Compound  Space group  Case  Theory  Remark  Result  measured
A-neodymium oxide  -  -  HSE06 hybrid DFT  4f levels left out  theoretical band gap 5.3 eV  band gap = 4.4 eV (optical measurement)
inverse Heusler Mn$_2$CoSi  #216  neutral vacant Co site (VCo), in the cobalt-rich limit  r2SCAN meta-GGA  -  E$_f$ 0.7 eV  -
AlV$_3$O$_9$  #15  -  r2SCAN+rVV10  -  magnetic moment per atom 0.0 μB per atom  -
ScCoC2  P4/nmm  -  r2SCAN meta-GGA  -  mass per unit volume 5.32 g/cm3; signed distance to the hull of all other phases (positive above) 10 meV per atom; atomization energy per atom 6.33 eV per atom; density of states at the Fermi level 0.11 per eV per atom  -
Bi$_2$AsTe  #166  (10$\bar{1}$4)-oriented surface  r2SCAN+rVV10  -  E$_{vac}$ − E$_F$ 4.1 eV  -
Ba$_{16}$SbO$_{15}$  #69  -  r2SCAN0  -  magnetic moment per atom 0.0 μB per atom  -
HfPdAu2  Pmmn  (001) surface  RPBE  -  RPBE ΔE$_{ads}$(*O) -0.40 eV; OH adsorption energy (RPBE) -0.91 eV; RPBE adsorption energy of O relative to that of OH 0.51 eV  -
γ-Ti3O5  C2/c  (10-1) surface  r2SCAN+rVV10  -  surface formation energy 1.3 J m-2  -